ThTl (space group No. 225) by r2SCAN meta-GGA -> mean atomic volume 33.2 A^3/atom [experiment: ThTl (Pbcm): volume 29.21 Å³/atom (diffraction)]
Rb₄ThO₄ (space group No. 12) by r2SCAN meta-GGA -> mean atomic volume 23.0 A^3/atom
CsSnBr₃ (space group No. 127) by r2SCAN meta-GGA -> mean atomic volume 39.2 A^3/atom
LiGaAl (space group No. 63) by r2SCAN meta-GGA -> mean atomic volume 15.9 A^3/atom
Na₉H₄F₅ (space group No. 59) by HSE06+D3 -> mean atomic volume 12.1 A^3/atom
In3AsSe3 (space group P3m1) by r²SCAN+rVV10 -> mean atomic volume 27.6 A^3/atom
AlI₂Br (space group No. 12) by r²SCAN+rVV10 -> mean atomic volume 39.4 A^3/atom
Nd₂W₂O₇(TeO₃)₂ (space group No. 2) by r2SCAN meta-GGA -> mean atomic volume 14.0 A^3/atom [experiment: volume 13.75 Å³/atom (293 K, diffraction)]
KSn₂I₄Br (space group No. 140) by r²SCAN+rVV10 -> mean atomic volume 35.8 A^3/atom
MgMnI₄ (space group No. 166) by r²SCAN+rVV10 -> mean atomic volume 33.9 A^3/atom
K₃NbS₄ (space group No. 217) by r²SCAN+D3 -> mean atomic volume 28.1 A^3/atom
NaCdP (space group No. 129) by HSE06 hybrid DFT -> mean atomic volume 22.2 A^3/atom
AgNbCl₆ (space group No. 149) by r²SCAN+rVV10 -> mean atomic volume 24.0 A^3/atom
Na₄H₃ (space group No. 166) by r²SCAN+rVV10 -> mean atomic volume 16.6 A^3/atom
Ca₂Pd₂Pt₂As₃ (space group No. 119) by r2SCAN meta-GGA -> mean atomic volume 19.7 A^3/atom
BaCaH3 (space group Pm-3m) by r2SCAN meta-GGA -> mean atomic volume 17.6 A^3/atom